First-principles data

At the MACE-MPA-0 (machine-learned potential) level, B2 Ca1 Ge1 O6 (R$\bar{3}$) (remark: without LO-TO splitting) shows a highest-frequency Γ mode without LO–TO splitting of 1181 cm-1.
According to rVV10, C$_{14}$H$_{10}$Ga$_2$Cl$_4$O$_4$ (P$\bar{1}$) has a theoretical bandgap energy of 2.84 eV.
According to PBE0, C6N6S3 (P21) (at 2 GPa) has a theoretical smallest direct gap of 2.899 eV.
According to r²SCAN+rVV10, Mo1 Nb1 Te4 (Amm2) (-0.8% [100] uniaxial strain) has a volume of 26.4 Å³/atom.
At the MACE-MPA-0 (machine-learned potential) level, Ag3 Al1 Pd4 (I4/mmm) shows a bulk modulus B$_0$ of 122 GPa.
According to rVV10, C22H2F10O2S3 (P-1) has a volume of 12.4 Å³/atom. Experiment gives C22H2F10O2S3 (P-1) a volume of 12.86 Å³/atom (150 K, diffraction).
According to DFT-PBEsol, Mn3AsCl2Br (Pm) (-1.5% biaxial strain in the (010) plane, other dimensions held) has a mean nearest-neighbour (NN) spacing of 2.415 angstrom, a shortest As nearest-neighbour distance of 2.438 angstrom and a longest As–neighbour distance in the first coordination sphere of 2.461 angstrom.
At the MACE-MPA-0 (machine-learned potential) level, Cu1 In2 Yb1 (Cmcm) shows a G$_{Hill}$ of 25.83 GPa, an isotropic Young's modulus in the Voigt–Reuss–Hill (VRH) scheme of 66.59 GPa, a ν (Hill average) of 0.289, a v$_L$ (polycrystal) of 3.171 km s⁻¹, a polycrystalline shear wave velocity of 1.727 km s⁻¹ and a Debye temperature from elastic constants of 203.6 K.
According to r²SCAN0, thallium lead triiodide (TlPbI$_3$) (Pnma) has a theoretical smallest direct gap of 4.105 eV. In the lab, TlPbI3 (Cmcm) shows a band gap of 2.3 eV.
At the HSE06+D3(BJ) level, Hf2 S4 Se2 V1 (Cm) shows a max. atomic spin moment m$_s$ of 1.164 Bohr magnetons.
At the r²SCAN50 level, Pb2 S1 Sn1 Te2 (I4/mmm) shows a theoretical bandgap energy of 2.16 eV.
According to rMS-RPBEl, Ag1 Cr1 Te2 (Cm) (remark: not the ground state) has a magnetic moment per atom of 0.00 μB/atom.
At the MS0 level, Ge1 Li2 Ra1 Se4 (I$\bar{4}$2m) shows a ΔE$_f$ of -1.24 eV atom⁻¹.
At the DFT-PBEsol level, MgTaPt6 (P4/mmm) shows a volume of 15.2 Å³/atom.
According to r²SCAN-L, Ru3Ag2Co7 (P3m1) has a theoretical bandgap energy of 0.00 eV.
At the r²SCAN+rVV10 level, Pb1 S1 Se1 Zn1 (R3m) (under 1 GPa) shows a unit-cell edge length a of 3.927 angstrom, a cell parameter along the c axis of 71.64 angstrom, a theoretical density of 5.991 g/cm3, a mean nearest-neighbour (NN) spacing of 2.522 angstrom, a shortest Se nearest-neighbour distance of 2.398 angstrom and a longest Se–neighbour distance in the first coordination sphere of 2.802 angstrom.
At the r²SCAN+D3(BJ) level, Ba3 Mg4 Na1 (P4/mmm) (remark: doubtful: it includes the strain energy of another functional's geometry) shows a ΔE$_f$ of 0.03 eV atom⁻¹.
According to r²SCAN+D3(BJ), platinum(IV) selenide (PtSe$_2$) (R$\bar{3}$m) has a bulk modulus B$_0$ of 45 GPa.
According to SevenNet-0 (machine-learned potential), Co4 Mo1 Ti5 (P4/mmm) (ε$_{biax}$ = +2.25% in the (001) plane) has a volume of 13.9 Å³/atom.
At the DFT-r2SCAN level, Ag3 Cu4 Sn3 (P3m1) (remark: doubtful) shows a DOS near E$_F$ (about ±0.2 eV) of 0.350 states/eV per atom.
At the DFT-r2SCAN level, Ag1 Ba1 Bi1 Sr1 (F$\bar{4}$3m) (ε$_{biax}$ = +2% in the (111) plane) shows a theoretical smallest direct gap of 0.675 eV.
At the DFT-r2SCAN level, beta-lutetium disilicate (under 3 GPa) shows a volume of 12.3 Å³/atom. Experimentally, Lu2Si2O7 (C2/m) at ambient pressure has a volume of 12.51 Å³/atom (293 K, diffraction).
At the rVV10 level, Ca2 Cl1 Cr1 O3 (P4/nmm) shows a hole effective mass m$_h$* harmonically averaged over directions of 2.652 m_e, a max. atomic spin moment m$_s$ of 2.679 Bohr magnetons, an E$_{MCA}$ (positive: easy axis, negative: easy plane) of 0.002 meV/atom, a magnetocrystalline anisotropy energy density (positive for an easy axis) of 0.023 MJ/m³, an orbital contribution to the magnetic moment of the most magnetic element of -0.029 Bohr magnetons and a G$_{Hill}$ of 49.84 GPa.
According to MACE-MPA-0 (machine-learned potential), Ti2TaNbRu2Al10 (I4/mmm) has a volume of 15.5 Å³/atom.
According to r²SCAN+rVV10, Ge1 Ni3 (P6$_3$/mmc) has a DOS near E$_F$ (about ±0.2 eV) of 0.642 states/eV per atom.
According to MACE-MPA-0 (machine-learned potential), As1 B2 In8 P1 Sb8 (C222) has a bulk modulus B$_0$ of 49 GPa.
According to optB88-vdW, orthorhombic chromium monoboride has a DOS near E$_F$ (about ±0.2 eV) of 0.661 states/eV per atom and an average Fermi velocity of 3.407 10⁵ m/s.
At the DFT-PBEsol level, Cd1 Mg2 Te4 Zn1 (Cm) (-0.5% [001] uniaxial strain) shows a hole effective mass m$_h$* harmonically averaged over directions of 0.327 m_e.
According to PET-MAD-S 1.6 (machine-learned potential), GaBPAs (R3m) has a bulk modulus B$_0$ of 104 GPa.
According to rigid-ion Morse (force field), Mg2SnO4 (C2/m) (+0.75% uniaxial strain along [100]) has a volume of 11.6 Å³/atom.
At the DFT-r2SCAN level, Al4 B2 In1 N7 (R3m) shows a volume of 9.8 Å³/atom.
According to RPA@r²SCAN, S1 Sb2 Se2 (P$\bar{3}$m1) has a ΔE$_f$ of -0.27 eV atom⁻¹.